{"formula": "MoWS4", "sg": "R3m", "measured": "Mo0.5W0.5S2 (R3m): optical gap 1.87 eV (nanostructure, 1 layer, 295 K, reflectance contrast)", "xc": "HSE06@PBE", "calculated widest gap in the density of states around EF [eV]": 1.329, "calculated occupied-unoccupied gap [eV]": 1.329}
{"formula": "AlAs", "case": "P replacing As, 1 in 16", "measured": "undoped AlAs (F-43m): band gap 2.2 eV (298 K)", "xc": "DFT (r2SCAN)", "calculated widest gap in the density of states around EF [eV]": 1.821, "calculated occupied-unoccupied gap [eV]": 1.821}
{"formula": "Al3Sc2YN6", "sg": "C2/m", "case": "neutral Y on the Sc site, 36-atom cell", "xc": "optB88-vdW", "calculated widest gap in the density of states around EF [eV]": 1.062, "calculated occupied-unoccupied gap [eV]": 1.062}
{"formula": "GaAl5N6", "sg": "Cm", "case": "neutral Ga-on-Al antisite (site 3 of 5), 36-atom cell", "xc": "PW91", "calculated widest gap in the density of states around EF [eV]": 3.611, "calculated occupied-unoccupied gap [eV]": 3.611}
{"formula": "In2SeS", "sg": "P-6m2", "xc": "HSEsol", "calculated widest gap in the density of states around EF [eV]": 1.248, "calculated occupied-unoccupied gap [eV]": 1.248}
{"formula": "In3AlP4", "sg": "P-43m", "case": "neutral Al on the P site, 32-atom cell", "measured": "In3AlP4 (alloy, P63mc): band gap 2.05 eV (nanostructure, 300 K, cathodoluminescence)", "xc": "DFT (PBEsol)", "remark": "doubtful: the moment doesn't fit the electron count, so bands are partly filled on this k-mesh", "calculated widest gap in the density of states around EF [eV]": 0.421, "calculated occupied-unoccupied gap [eV]": 0.000}
{"formula": "γ-Ge3N4", "sg": "Fd-3m", "xc": "hybrid DFT (HSE06)", "calculated widest gap in the density of states around EF [eV]": 3.237, "calculated occupied-unoccupied gap [eV]": 3.237}
{"formula": "Sb3AsSe3", "sg": "R3m", "xc": "DFT (r2SCAN)", "calculated widest gap in the density of states around EF [eV]": 1.582, "calculated occupied-unoccupied gap [eV]": 1.582}
{"formula": "CdYCsSe3", "sg": "Cmcm", "case": "neutral Se vacancy (4-fold site), 36-atom cell", "measured": "CdYCsSe3 (Cmcm): optical gap 2.54 eV (for light along the 11.1 Å axis, at an unstated temperature, by optical absorption, on a single crystal)", "xc": "HSE06@PBE", "calculated widest gap in the density of states around EF [eV]": 2.632, "calculated occupied-unoccupied gap [eV]": 2.632}
{"formula": "rock-salt AgCl", "sg": "Fm-3m", "case": "Li substituting for Ag, 1 in 16", "measured": "undoped AgCl (Fm-3m): band gap 3.0 eV", "xc": "PBEsol+D3(BJ)", "calculated widest gap in the density of states around EF [eV]": 0.995, "calculated occupied-unoccupied gap [eV]": 0.995}
{"formula": "ZnMgSi2O6", "sg": "R3", "case": "Ge replacing Si (site 1 of 2), 1 in 8", "xc": "DFT-LDA", "calculated widest gap in the density of states around EF [eV]": 4.517, "calculated occupied-unoccupied gap [eV]": 4.517}
{"formula": "MoW3S8", "sg": "Imm2", "case": "neutral W vacancy (site 2 of 2), 24-atom cell", "measured": "Mo0.25W0.75S2 (alloy, P63/mmc): optical gap 1.9 eV (1 layer, reflectance contrast at room temperature)", "xc": "HSEsol", "calculated widest gap in the density of states around EF [eV]": 0.363, "calculated occupied-unoccupied gap [eV]": 0.363}